crystal	space group	system	theory	remark	highest optical phonon frequency at Γ [cm-1]	expt.
ordered MnP<sub>0.5</sub>As<sub>0.5</sub>	P-6m2	-	SevenNet-l3i5 (machine-learned potential)	without LO-TO splitting	304	-
La2Ru6InSi3	Pmm2	-	MACE-MPA-0 (machine-learned potential)	doubtful: it relaxed to a cell whose proportions differ from the given one's by over 8%; without LO-TO splitting	375	-
Al<sub>2</sub>Au<sub>2</sub>Th	P4/nmm	-	r2SCAN	without LO-TO splitting	337	-
ReSSe	R3m	-	r²SCAN+rVV10	doubtful: it relaxed to a cell whose proportions differ from the given one's by over 8%; without LO-TO splitting	375	-
Zn6S3Se2Te	P3m1	-	PET-MAD-S 1.6 (machine-learned potential)	without LO-TO splitting	330	-
Al<sub>2</sub>NP	P3m1	-	PET-MAD-S 1.6 (machine-learned potential)	without LO-TO splitting	667	-
Zn5Se4Te	Imm2	-	PET-OMAD-S (machine-learned potential)	without LO-TO splitting	225	-
BiLi<sub>6</sub>Sb	R-3m	-0.5% equibiaxial strain in (0001)	PBEsol	without LO-TO splitting	411	-
ordered In<sub>0.5</sub>Ga<sub>0.5</sub>Se	P-3m1	+1.2% equibiaxial strain in (0001)	PBE+D3(BJ)	without LO-TO splitting	259	-
Ge (germanium)	P6<sub>3</sub>/mmc	-	PET-OMat-S (machine-learned potential)	without LO-TO splitting	103	highest zone-centre phonon 299 cm⁻¹ (4-layer polytype, powder, Raman)
Cu<sub>2</sub>HN	R3m	-	PET-MAD-S 1.6 (machine-learned potential)	without LO-TO splitting	2979	-
ordered AlP<sub>0.5</sub>As<sub>0.5</sub>	P-4m2	-	PBE	without LO-TO splitting	403	-
TiC (titanium carbide)	Fm-3m	with the lattice vectors of HfC	MACE-MPA-0 (machine-learned potential)	without LO-TO splitting	157	-
LaNbO<sub>6</sub>Sr<sub>2</sub>	P4/mmm	-	SevenNet-l3i5 (machine-learned potential)	without LO-TO splitting	750	-
zinc-blende cadmium sulfide	-	at 4 GPa	PBEsol	without LO-TO splitting	259	CdS (F-43m): highest zone-centre phonon 246 cm⁻¹ (film, 4.1 nm, 100 K, in situ resonant Raman)
ordered W<sub>0.5</sub>Mo<sub>0.5</sub>Se<sub>3</sub>	Pmma	-	PET-OMAD-S (machine-learned potential)	doubtful: it relaxed to a cell whose proportions differ from the given one's by over 8%; without LO-TO splitting	356	-
Ga3AlAs4	Amm2	+4.5% shear strain between [100] and [010]	MACE-MPA-0 (machine-learned potential)	without LO-TO splitting	332	-
B1 cesium iodide	-	-1.5% equibiaxial strain in (001)	LAK	without LO-TO splitting	78	unstrained CsI (Pm-3m): highest zone-centre phonon 63.71 cm⁻¹ (measured phonon dispersion)
ZnBi2SnO6	R3	-	MACE-MPA-0 (machine-learned potential)	without LO-TO splitting	566	-
Janus SSeSn	P3m1	at 4 GPa	PBE+D3(BJ)	without LO-TO splitting	314	-
In7AlP6As2	Pm	-	MACE-MPA-0+D3(BJ) (machine-learned potential)	without LO-TO splitting	411	-
Ge3C	R3m	-	rev-vdW-DF2	without LO-TO splitting	585	-
alpha-tin	-	uniaxially strained by +0.8% along [001]	PBE	without LO-TO splitting	173	Sn (alpha (diamond cubic), Fd-3m): highest zone-centre phonon 196.7 cm⁻¹ (film, 300 K, Raman mapping)
In2O	Pn-3m	-	WC	without LO-TO splitting	320	-
hcp hafnium	-	-	PBEsol	without LO-TO splitting	105	-
L21 Cu<sub>2</sub>InLa	-	uniaxially strained by -1.5% along [111]	PET-OMat-S (machine-learned potential)	without LO-TO splitting	146	-
AgLi<sub>7</sub>O<sub>4</sub>	P-43m	-	MACE-MPA-0 (machine-learned potential)	without LO-TO splitting	580	-
PbSnSr	P6<sub>3</sub>/mmc	-	MACE-MPA-0 (machine-learned potential)	without LO-TO splitting	124	-
BiInSe<sub>3</sub>	-	freestanding sheet, ε<sub>biax</sub> = -0.8% in plane	CHGNet 0.3.0 (machine-learned potential)	without LO-TO splitting	150	-
AlSb (aluminum antimonide)	Pmmn	-1.6% equibiaxial strain in (100)	SevenNet-0 (machine-learned potential)	doubtful; without LO-TO splitting	159	unstrained AlSb (F-43m): highest zone-centre phonon 319 cm⁻¹ (infrared reststrahlen reflectivity)
ScInGa2O6	R3	-	MACE-MPA-0 (machine-learned potential)	without LO-TO splitting	613	-
CaMg4Nd	F-43m	-	MACE-MPA-0 (machine-learned potential)	not the ground state; without LO-TO splitting	272	-